Computed values

compound  symmetry  system  measured  method  remark  result
Ge2SiH  P1  scheme: MBD-FI, parts: layers  -  HSE06 without dispersion (on r2SCAN+rVV10's structures)  -  HSE06 exfoliation energy without dispersion correction -1.3 meV/Å^2
LiH3SO5  P1  -  -  a learned potential, harmonic, on a structure that the potential relaxed and DFT didn't  -  lowest Γ-point optical phonon frequency from a machine-learned potential (negative if imaginary) 91 cm^-1; highest Γ-point phonon frequency without LO-TO splitting (machine-learning potential) 3078 cm^-1; lowest phonon frequency at cell-doubling wavevectors from a machine-learning potential (negative if imaginary) 48 cm^-1; wavenumber of the largest imaginary mode from a machine-learned force field (written as negative, 0 if absent) 0 cm^-1; maximum phonon frequency (machine-learning potential) 3123 cm^-1; average phonon frequency from a machine-learning interatomic potential 866 cm^-1
Ta2FeNiH6  Amm2  element: H  -  a learned potential, harmonic, on a structure that the potential relaxed and DFT didn't  -  lowest Γ-point optical phonon frequency from a machine-learned potential (negative if imaginary) 84 cm^-1; highest Γ-point phonon frequency without LO-TO splitting (machine-learning potential) 1613 cm^-1; lowest phonon frequency at cell-doubling wavevectors from a machine-learning potential (negative if imaginary) 47 cm^-1; wavenumber of the largest imaginary mode from a machine-learned force field (written as negative, 0 if absent) 0 cm^-1; maximum phonon frequency (machine-learning potential) 1614 cm^-1; average phonon frequency from a machine-learning interatomic potential 726 cm^-1
V2SnC MAX phase  P63/mmc  -  -  phonons alone in r2SCAN, at 300 K  -  r2SCAN electron mean free path at 300 K 4.6 nm
NaAuSe  Pnma  element: Na  -  r2SCAN+rVV10, harmonic  -  one-dimensional root-mean-square displacement of sodium at 298 K from dispersion-corrected r2SCAN 0.214 Å
PbMgSe2  Pmn21  -  -  r2SCAN+rVV10  without LO-TO splitting  highest-frequency Γ mode without LO–TO splitting 228 cm^-1
NaB2F7  Cmcm  -  -  r2SCAN+rVV10  -  E_f -3.12 eV per atom
NaAgS  Cmcm  -  -  a learned potential, at 300 K with vibrations, on a structure that the potential relaxed and DFT didn't  -  finite-temperature volume V at 300 K (MLIP, vibrations included) 21.17 Å³/atom
NaInI4  Pmn21  -  -  r2SCAN, of the electrons alone, at long wavelengths  -  n_max − n_min 0.062; refractive index 1.920
Hg2In4SeS7  R3m  gap: HSE06, wavelength: 589, thickness: 500  -  r2SCAN with independent particles and HSE06's gap, at long wavelengths  -  index of refraction n(λ → ∞) at the independent-particle level 2.73; zero-frequency birefringence at the independent-particle level 0.003
BaCd2Ge2  I4/mmm  -  volume = 25.03 Å³/atom (298 K, diffraction)  r2SCAN+rVV10  -  V/N 24.6 Å³/atom
AlSnO(BO3)  Pnma  -  -  r2SCAN+rVV10  -  V/N 11.5 Å³/atom